Within r²SCAN, trigonal ordered Ga₀.₅Al₀.₅P₀.₂₅Sb₀.₇₅ in P3m1 (remark: doubtful: the gap is so narrow that the bands may be inverted) is found to have a me* of 0.11 m0.
Within SCAN, rhombohedral BaSrPtSi in R3m is found to have an average volume per atom of 34.1 Å³/atom.
Within DFT-LDA, monoclinic GeSi₃C₃Sn in Pm (remark: doubtful: it includes the strain energy of another functional's geometry) is found to have a heat of formation of 0.28 eV per atom.
cubic LiAgZnIn in F4̄3m was studied in HSE12, where its DOS within ~0.2 eV of EF equals 0.205 states/eV per atom, its average band velocity magnitude at EF equals 15.09 10⁵ m/s, its Hill shear modulus equals 20.03 GPa, its modulus of elasticity (Hill average) equals 53.97 GPa, its C11 equals 63.22 GPa and its C12 equals 56.80 GPa.
Within evGW@r2SCAN, orthorhombic barium silicide (biaxial ε∥ = -1.6%, (010) plane) is found to have a computed Eg (direct) of 1.521 eV. Experimentally, BaSi2 (Pnma) has a smallest direct gap of 1.39 eV (film, 500 nm, 295 K, direct absorption edge from photocurrent spectrum).
orthorhombic ordered Ga₀.₂₅Al₀.₂₅In₀.₅P₀.₂₅As₀.₇₅ in Pmm2 was studied in r2SCANh, where its computed Eg equals 1.46 eV.
K2ZnSnTe4 in I-42m was studied in GGA-PBEsol, where its hole effective mass (harmonic mean over directions) equals 0.568 m0, its Hill shear modulus equals 11.43 GPa, its modulus of elasticity (Hill average) equals 28.80 GPa, its C11 equals 33.61 GPa, its C12 equals 13.59 GPa and its C13 equals 8.76 GPa.
Within HSE12s, full-Heusler MnCo₂Al (biaxial ε∥ = +1.6%, (001) plane) (remark: doubtful) is found to have an average volume per atom of 14.5 Å³/atom.
Within GGA-PBEsol, tetragonal KVF₂Cl₂ in P4/mmm (remark: without LO-TO splitting) is found to have a maximum zone-center phonon frequency (no LO-TO splitting) of 505 cm⁻¹.
Within GGA-PBEsol, Au2PdIn in I-4m2 is found to have a lowest zone-center optical phonon frequency (negative if imaginary) of 82.68 cm⁻¹, a phonon-limited in-plane resistivity ρab at 300 K of 11.12 μΩ-cm, a phonon resistivity ρph parallel to c at T = 300 K of 7.260 μΩ-cm, an electron-phonon mass enhancement parameter λ of 0.375 and a mean free path of electrons at 300 K of 11.22 nm.
Within GGA-PBEsol, monoclinic CdAsP in C2 (remark: doubtful) is found to have a hole effective mass (harmonic mean over directions) of 0.724 m0.
Within r²SCAN, monoclinic AgPt₇Ge₂ in Cm is found to have a calculated density of 16.47 g/cm^3, an average distance from each atom to its closest neighbor of 2.507 Å, an a-axis lattice constant of 7.858 Å, a lattice constant b of 8.012 Å, a length of lattice vector c of 5.547 Å and a lattice parameter β (conventional cell) of 110.8 °.
CaPdAl6 in P4/mmm (-2.4% biaxial strain in the (001) plane, other dimensions held) was studied in HISS, where its DOS within ~0.2 eV of EF equals 0.238 states/eV per atom, its strain energy equals 13.52 meV/atom and its half-trace of the in-plane stress tensor (compression negative) equals -4.736 GPa.
tetragonal cadmium carbodiimide in I4̄m2 was studied in PET-OMat-S (machine-learned potential), where its bulk elastic modulus equals 57 GPa.
monoclinic lithium metathiogermanate in Cc was studied in r²SCAN, where its heat of formation equals -1.05 eV per atom.
Within GGA-PBEsol, tetragonal Ca₂AgGa in P4/mmm (remark: doubtful) is found to have an average band velocity magnitude at EF of 5.481 10⁵ m/s.